Computed values

| Formula | Symmetry | Case | Functional | Remark | Result | experiment |
|---|---|---|---|---|---|---|
| Ag3TeS3F | R3m | - | HSE06 | - | atomic volume 24 Å³ per atom | - |
| ZnCaAsCl | - | $\mathrm{S_{Cl}}$ defect in a sheet, sublattice concentration 1/8 | r2SCAN | - | substitution energy E$_{sub}$ 2.2 eV | - |
| GaCuHf$_4$ | P4/mcc, No. 124 | - | PET-OMat-S (machine-learned potential) | - | C$_{44}$ 49.21 GPa; Voigt-Reuss-Hill Poisson ratio ν$_{VRH}$ 0.380; longitudinal wave speed c$_L$ in a polycrystal 3.502 km/s; polycrystalline transverse sound velocity 1.541 km/s; Debye temperature (elastic) 193.2 K | - |
| TiHf$_2$SiO$_8$ | I$\bar{4}$m2, No. 119 | $\mathrm{Sb_{Ti}}$ defect, sublattice concentration 1/4 | r2SCAN | - | net spin magnetization integrated over the cell 1 Bohr magnetons; maximum atom-resolved spin moment 0.139 Bohr magnetons | - |
| In$_2$Rb$_2$As$_2$O | C2/m, No. 12 | - | r2SCAN | - | VRH shear modulus G 18.64 GPa; VRH Young's modulus 46.14 GPa; Voigt-Reuss-Hill Poisson ratio ν$_{VRH}$ 0.238; longitudinal wave speed c$_L$ in a polycrystal 3.348 km/s; polycrystalline transverse sound velocity 1.964 km/s; Debye temperature (elastic) 214.0 K | - |
| IrSn2 | Fm-3m | Ti substituting for Sn, 1 in 16 | PBEsol | - | DOS within ~0.4 eV of E$_F$ 0.440 states/eV per atom | - |
| Np$_2$AsP | P4/mmm, No. 123 | - | OFR2 | - | magnetic moment 1.9 μ_B/atom | - |
| (1 0 1)-oriented WTl$_2$Br$_6$ surface | I4/m, No. 87 | film 11.7 angstroms in thickness | r2SCAN | - | DOS within ~0.2 eV of E$_F$ 1.247 states/eV per atom | - |
| VP2O7 | P21 | Cr substituting for V, 1 in 4 | r2SCAN+rVV10 | - | net spin magnetization integrated over the cell 5 Bohr magnetons; maximum atom-resolved spin moment 2.468 Bohr magnetons | - |
| Zn$_9$Hf$_2$Sc | C2/m, No. 12 | - | SevenNet-0 (machine-learned potential) | - | atomic volume 16 Å³ per atom | - |
| Fe2P2O7 | C2/m | Si substituting for P, 1 in 6 | HISS | - | net spin magnetization integrated over the cell 25 Bohr magnetons; maximum atom-resolved spin moment 4.016 Bohr magnetons | - |
| Ba$_4$PBiO | I4mm, No. 107 | - | MACE-MPA-0 (machine-learned potential) | - | C$_{44}$ 12.36 GPa; Voigt-Reuss-Hill Poisson ratio ν$_{VRH}$ 0.295; longitudinal wave speed c$_L$ in a polycrystal 3.201 km/s; polycrystalline transverse sound velocity 1.726 km/s; Debye temperature (elastic) 174.4 K | - |
| AlB$_2$N$_3$ | Pm, No. 6 | $\mathrm{Vac_{N}}^{0}$ defect (site 2 of 6), 48-atom cell, chemical potentials of the pure elements | LDA | doubtful: it includes the strain energy of another functional's geometry | formation enthalpy 6.1 eV | - |
| (11$\bar{2}$0)-oriented GdKS$_2$ surface | R$\bar{3}$m, No. 166 | film 8.1 angstroms in thickness | HSE06 | - | calculated band gap E$_g$ 3.2 eV | GdKS2 (R-3m): optical gap = 3.76 eV (at room temperature, from photoluminescence excitation spectra, on an Eu-doped single crystal) |
| Ti4NbGe3 | I4/mcm | (101) surface, 11.3 Å film | PBEsol | - | work function 3.9 eV | - |
| Ga$_2$CoFe$_4$ | R$\bar{3}$m, No. 166 | - | HSE06 | doubtful: it includes the strain energy of another functional's geometry | formation enthalpy -0.1 eV per atom | - |
| Al$_4$CuMo | I4/mmm, No. 139 | $\mathrm{Cd_{Al}}$ defect, sublattice concentration 1/16 | LDA | doubtful: it includes the strain energy of another functional's geometry | substitution energy E$_{sub}$ 0.8 eV | - |
| WTi | Pmmn, No. 59 | $\mathrm{Vac_{W}}^{0}$ defect (next to 4 Ti and 4 W), 32-atom supercell, Ti-rich conditions | PET-OMat-S (machine-learned potential) | - | formation enthalpy 2.2 eV | - |
| (0 1 0)-oriented Na$_4$RbI$_5$ surface | C2/m, No. 12 | film 6.9 angstroms in thickness | HSE06 | - | calculated band gap E$_g$ 3.9 eV | - |
| Pt$_3$Se$_4$Te$_2$ | R3, No. 146 | - | LDA | - | DOS within ~0.4 eV of E$_F$ 0.338 states/eV per atom | - |
| SnWMoS6 | Cm | - | r2SCAN+D3(BJ) | doubtful | hole effective mass m$_h$* harmonically averaged over directions 1.293 m_0 | - |
| (1 0 0)-oriented SnCd$_2$GeAs$_4$ surface | I$\bar{4}$, No. 82 | film 9.0 angstroms in thickness | HSE06 | - | EA 4.1 eV | - |
| Sb$_3$Se$_4$ | R$\bar{3}$m, No. 166 | $\mathrm{S_{Se}}$ defect (3-fold site), sublattice concentration 1/16 | SevenNet-l3i5 (machine-learned potential) | doubtful: it includes the strain energy of another functional's geometry | substitution energy E$_{sub}$ 0.1 eV | - |
| RuTiBa$_2$O$_6$ | P4/mmm, No. 123 | $\mathrm{F_{O}}$ defect (next to 2 Ru), sublattice concentration 1/18 | r2SCAN | - | DOS within ~0.4 eV of E$_F$ 0.330 states/eV per atom | - |
| CuI$_2$Br | P2$_1$/m, No. 11 | - | PET-MAD-S 1.6 (machine-learned potential) | - | atomic volume 32 Å³ per atom | - |
| Al$_3$InPAs$_3$ | Pmm2, No. 25 | $\mathrm{Zn_{In}}$ defect, sublattice concentration 1/4 | HSE06 | doubtful: the moment doesn't fit the electron count, so bands are partly filled on this k-mesh | calculated widest band gap in the vicinity of the Fermi level 1.542 eV; calculated E$_{LUMO}$ − E$_{HOMO}$ 0.000 eV; net spin magnetization integrated over the cell 0.742 Bohr magnetons; maximum atom-resolved spin moment 0.109 Bohr magnetons | - |
| (1 0 0)-oriented Ag$_2$RhF$_8$ surface | C2/m, No. 12 | film 9.6 angstroms in thickness | HSE06 | - | magnetic moment 0.3 μ_B/atom | - |
| Na$_3$K$_5$O$_4$ | Imm2, No. 44 | - | HSE06 | - | formation enthalpy -1.0 eV per atom | - |
| (1 1 0)-oriented Ga$_3$PdSc$_4$ surface | P4/mmm, No. 123 | film 11.7 angstroms in thickness | HSE06 | - | DOS within ~0.2 eV of E$_F$ 0.459 states/eV per atom | - |
| (1 1 0)-oriented NbVO$_4$ surface | C2/m, No. 12 | film 11.0 angstroms in thickness | r2SCAN+D3(BJ)-ATM | - | magnetic moment 0.3 μ_B/atom | - |
| Nd$_2$CN$_2$O$_2$ | P$\bar{3}$m1, No. 164 | - | v2-sregTM | - | calculated band gap E$_g$ 1.4 eV | - |
| Nb$_5$Ta$_3$N$_6$ | Amm2, No. 38 | - | PET-OMat-S (machine-learned potential) | - | formation enthalpy -1.0 eV per atom | - |